Calculated properties

Calculations on NbN (niobium mononitride) in #63 with MS0 yield a volume per atom of 10.8 Å³ per atom. As measured, NbN (Fm-3m) has a volume of 10.47 Å³/atom (diffraction).
Calculations on Cl6PdRa in #166 with PET-MAD-S 1.6 (machine-learned potential) yield a Hill-averaged shear modulus G_H of 9.91 GPa, a Young's modulus (Voigt–Reuss–Hill average) of 25.89 GPa, an elastic stiffness coefficient c11 of 25.58 GPa, an elastic stiffness coefficient c12 of 13.86 GPa, an elastic stiffness coefficient c13 of 18.96 GPa and an elastic stiffness coefficient c33 of 69.35 GPa.
With HSE12s, we obtain for CdGeLi2Se2Te2 in #39 (remark: doubtful: it includes the strain energy of another functional's geometry) a relative energy E_rel (reference: Fmm2 ordering) of 113.7 meV atom⁻¹.
Calculations on Ac2MnO4 in #139 with DFT-r2SCAN (remark: doubtful) yield a volume per atom of 15.2 Å³ per atom.
With LAK, we obtain for N3Zr4 in #160 (under biaxial strain of +1.6% in the (0001) plane) a calculated VBM–CBM gap of 0.00 eV.
Calculations on GaP5Sc2Y2 in #166 with r2SCAN+SOC yield a DOS within ~0.2 eV of E_F of 0.126 states/eV per atom.
Calculations on Al4IrNi2Ru in #25 with BLYP yield a formation enthalpy of -0.77 eV atom⁻¹.
Calculations on Cu2SnSeS2 in Cc with DFT-HSE06 yield a calculated smallest direct gap of 0.567 eV and a hole effective mass (harmonic mean over directions) of 0.252 m₀.
With DFT-HSE06, we obtain for chalcopyrite CdSnAs2 in I-42d (-1% uniaxial strain along [100]) a calculated smallest direct gap of 0.263 eV. As measured, unstrained CdSnAs2 (chalcopyrite, I-42d) has a band gap of 0.26 eV (0 K).
Calculations on Bi2GaPb in #225 with HSE12s+SOC (remark: doubtful) yield a DOS within ~0.2 eV of E_F of 0.489 states/eV per atom and a Fermi velocity averaged over the Fermi surface of 9.151 10⁵ m/s.
With HSE06+BSE, we obtain for La2Si2O7 (lanthanum disilicate) in #12 (remark: doubtful) an E_b (lowest direct exciton) of 0.750 eV and a n_BSE(589 nm) of 1.833. When La2Si2O7 (phase not stated) is measured, the refractive index is 1.762 (at 589 nm, greatest principal value).
Calculations on Ag2ZnO4 in Fd-3m with DFT-HSE06 (remark: doubtful: a missing or small moment may come from starting with too little spin, or none) yield a calculated VBM–CBM gap of 0.00 eV.